With r2SCAN, we obtain for LaPdGa2 [Cmcm] an energy of formation of -0.80 eV/atom.
Calculations on Mg2AlSi3 [P4/mmm, tetragonal] with r2SCAN yield an energy of formation of 0.22 eV/atom.
With r2SCAN, we obtain for KTh2Nb3O12 [Cmc2_1, orthorhombic] an energy of formation of -3.26 eV/atom.
With r2SCAN, we obtain for KWO2N [P4mm, tetragonal] an energy of formation of -1.73 eV/atom.
Calculations on Li2SeI6 [C2/m] with r2SCAN+rVV10 yield an energy of formation of -0.52 eV/atom.
With r2SCAN, we obtain for Li2TiWO6 [Pc, monoclinic] an energy of formation of -2.67 eV/atom.
Calculations on AuGaS2 [R-3m, rhombohedral] with r2SCAN+rVV10 yield an energy of formation of -0.49 eV/atom.
With r2SCAN, we obtain for LiCaCuZn3 [P-6m2, hexagonal] an energy of formation of -0.23 eV/atom.
Calculations on Pb2(BO3)F [Cm] with HSE06 yield an energy of formation of -1.89 eV/atom.
Calculations on CaGeP2S6 [P2_1, monoclinic] with r2SCAN+rVV10 yield an energy of formation of -0.76 eV/atom.
Calculations on LaSb2 [Cmcm] with r2SCAN yield an energy of formation of -1.00 eV/atom. In experiments on LaSb2 (Cmce), the formation enthalpy is -276 kJ/mol, or -0.954 eV/atom (300 K, direct-reaction isoperibol calorimetry).
With r2SCAN+rVV10, we obtain for zinc bromide (ZnBr2) [R-3m, rhombohedral] an energy of formation of -0.97 eV/atom. Measurements on ZnBr2 (I41/acd) find a formation enthalpy of -328.7 kJ/mol, or -1.136 eV/atom (298 K).
Calculations on NbSeCl [R3m, rhombohedral] with r2SCAN yield an energy of formation of -1.29 eV/atom.
With r2SCAN+rVV10, we obtain for Ta2Te [P4/nmm, tetragonal] an energy of formation of -0.26 eV/atom.
With r2SCAN, we obtain for LiVMoO6 [R3, rhombohedral] an energy of formation of -2.29 eV/atom.
Calculations on SrPbAlNbO6 [P4/nmm, tetragonal] with r2SCAN yield an energy of formation of -2.83 eV/atom.